Simulation summary

Hf$_{2}$ZrTiO$_{8}$ in Pmm2, no. 25 was studied in LDA (remark: doubtful: it includes the strain energy of another functional's geometry), where its ΔH$_{f}$ equals -3.71 eV atom⁻¹. MgZn$_{4}$O$_{5}$ in R3m, no. 160 was studied in PBEsol, where its V/N equals 11.8 Å³/atom. ZnInGaTe$_{4}$ in C2, no. 5 was studied in PBEsol (remark: doubtful: it relaxed to a cell whose proportions differ from the given one's by over 8%), where its compression modulus equals 33 GPa. CoTe (cobalt(II) telluride) in P6$_{3}$/mmc, no. 194 (+0.75% biaxial strain in the (0001) plane) was studied in PBE, where its lowest q = 0 optical phonon frequency ν$_{opt}$ (minus sign if imaginary) equals 85.43 cm-1. TeI$_{2}$ (tellurium diiodide) in P4$_{2}$/mnm, no. 136 was studied in rev-vdW-DF2, where its calculated E$_{g}$ (direct) equals 0.703 eV. A sheet of WMoSeS$_{2}$Te (+1.6% uniaxial strain along a shortest lattice vector, other dimensions held) was studied in Stillinger-Weber (force field), where its ΔE vs. the undeformed cell equals 2.402 meV per atom and its uniaxial stress as force per unit width (positive for tension) equals 1.521 N/m. Within PET-OMat-S (machine-learned potential), In$_{3}$GaAl$_{2}$N$_{6}$ in P3m1, no. 156 (+1% biaxial strain in the (10-10) plane) is found to have a V/N of 13.6 Å³/atom. Mg2TeS in P-4m2 was studied in r2SCAN, where its V/N equals 27.7 Å³/atom. hexagonal perovskite rubidium nickel chloride was studied in rev-vdW-DF2+U (remark: doubtful), where its hole effective mass (harmonic mean over directions) equals 1.418 m_0. NbN in I41md was studied in r2SCAN, where its c$_{33}$ equals 647.0 GPa, its c$_{44}$ equals 221.6 GPa, its ν$_{VRH}$ equals 0.204, its longitudinal sound velocity v$_{l}$ (polycrystalline) equals 8.981 km s⁻¹, its transverse sound velocity v$_{t}$ of the polycrystalline aggregate equals 5.478 km s⁻¹ and its Debye temperature from elastic constants equals 813.2 K. Experiment gives NbN (hexagonal epsilon-NbN, P63/mmc) a Poisson's ratio of 0.272 (ceramic, 300 K, ultrasonic interferometry), a longitudinal speed of sound of 8.77 km/s (ceramic, 300 K, ultrasonic interferometry) and a transverse speed of sound of 4.91 km/s (ceramic, 300 K, ultrasonic interferometry). Experiment gives NbN (phase not stated) a Debye temperature of 309 K. Within SevenNet-l3i5 (machine-learned potential), TaNbMo$_{2}$ in P2/m, no. 10 is found to have a modulus of rigidity (Hill average) of 44.56 GPa, a Young's modulus (Voigt–Reuss–Hill average) of 125.3 GPa, a ν$_{VRH}$ of 0.406, a longitudinal sound velocity v$_{l}$ (polycrystalline) of 4.972 km s⁻¹, a transverse sound velocity v$_{t}$ of the polycrystalline aggregate of 1.978 km s⁻¹ and a Debye temperature from elastic constants of 259.6 K. Ge$_{3}$C in P$\bar{6}$m2, no. 187 was studied in PBEsol, where its compression modulus equals 89 GPa. Within PET-OMat-S (machine-learned potential), Mg$_{3}$Se$_{2}$Te in P3m1, no. 156 is found to have a V/N of 29.4 Å³/atom. AgIn in P$\bar{6}$m2, no. 187 was studied in PBE, where its lowest q = 0 optical phonon frequency ν$_{opt}$ (minus sign if imaginary) equals 66.49 cm-1. Sn$_{3}$Ge$_{2}$C$_{9}$ in R3m, no. 160 was studied in PBE, where its ΔH$_{f}$ equals 1.00 eV atom⁻¹. Within PBEsol, wurtzite AlP in P63mc (+1% uniaxial strain along [11-20]) (remark: without LO-TO splitting) is found to have an ω$_{max}$(Γ) of 430 cm-1. MgGeN$_{2}$ (magnesium germanium nitride) in P3m1, no. 156 was studied in B3LYP, where its calculated E$_{g}$ (direct) equals 1.756 eV. Experimentally, MgGeN2 (Pna21) has a band gap of 4.28 eV (film, optical transmittance). InGa$_{2}$Sb$_{3}$ in P3m1, no. 156 was studied in PBEsol, where its ΔH$_{f}$ equals -0.07 eV atom⁻¹. Within PBE, B1 yttrium nitride (+0.8% uniaxial strain along [110]) is found to have a V/N of 14.7 Å³/atom. In experiments on unstrained YN (Fm-3m), the volume is 14.50 Å³/atom (diffraction). Rb$_{2}$Se (rubidium selenide) in P6$_{3}$/mmc, no. 194 (at 0.5 GPa) was studied in PBE, where its electron band mass equals 0.24 m_0. Within r²SCAN+rVV10, K$_{2}$AuInI$_{6}$ in P4/mmm, no. 123 (at 6 GPa) (remark: doubtful) is found to have a density of electronic states g(E) within roughly 0.2 eV on either side of the Fermi level of 0.088 states/eV per atom. La$_{5}$Mn$_{4}$AuAl$_{15}$ in I4mm, no. 107 was studied in PBE, where its V/N equals 20.8 Å³/atom. PbSnPF in Amm2, no. 38 was studied in PET-MAD-S 1.6 (machine-learned potential) (remark: doubtful: it relaxed to a cell whose proportions differ from the given one's by over 8%), where its ΔH$_{f}$ equals -0.68 eV atom⁻¹. Within r2SCAN, a sheet of Bi$_{3}$SbTe$_{6}$ (+3% biaxial strain in its plane) is found to have a conduction band minimum below the vacuum level of 4.69 eV. MgHgS$_{2}$ in R3m, no. 160 (-1.2% biaxial strain in the (0001) plane) was studied in PBEsol, where its V/N equals 23.6 Å³/atom. Ta$_{2}$F in Fmmm, no. 69 was studied in PBEsol, where its density of electronic states g(E) within roughly 0.2 eV on either side of the Fermi level equals 0.599 states/eV per atom and its avg. Fermi velocity v$_{F}$ equals 5.056 10⁵ m/s. Within LDA, NaAgSe in P4/nmm, no. 129 (-0.75% biaxial strain in the (001) plane) (remark: without LO-TO splitting) is found to have an ω$_{max}$(Γ) of 179 cm-1. Within PBEsol, SnSi$_{5}$ in Imm2, no. 44 (-1% biaxial strain in the (001) plane) is found to have a V/N of 21.8 Å³/atom. SrTaNb$_{2}$O$_{6}$ in Amm2, no. 38 (-2% biaxial strain in the (100) plane) was studied in r2SCAN (remark: doubtful), where its ΔE vs. the undeformed cell equals 15.17 meV per atom. TaNbP$_{2}$ in P$\bar{6}$m2, no. 187 (+2.25% biaxial strain in the (0001) plane) was studied in revPBE (remark: doubtful), where its density of electronic states g(E) within roughly 0.2 eV on either side of the Fermi level equals 0.215 states/eV per atom. Na$_{2}$ZnS$_{2}$ in P2$_{1}$/c, no. 14 was studied in PBE, where its V/N equals 21.8 Å³/atom. Within PBE, RbLiPb2Cl6 in P4/mmm is found to have an electron band mass of 0.30 m_0.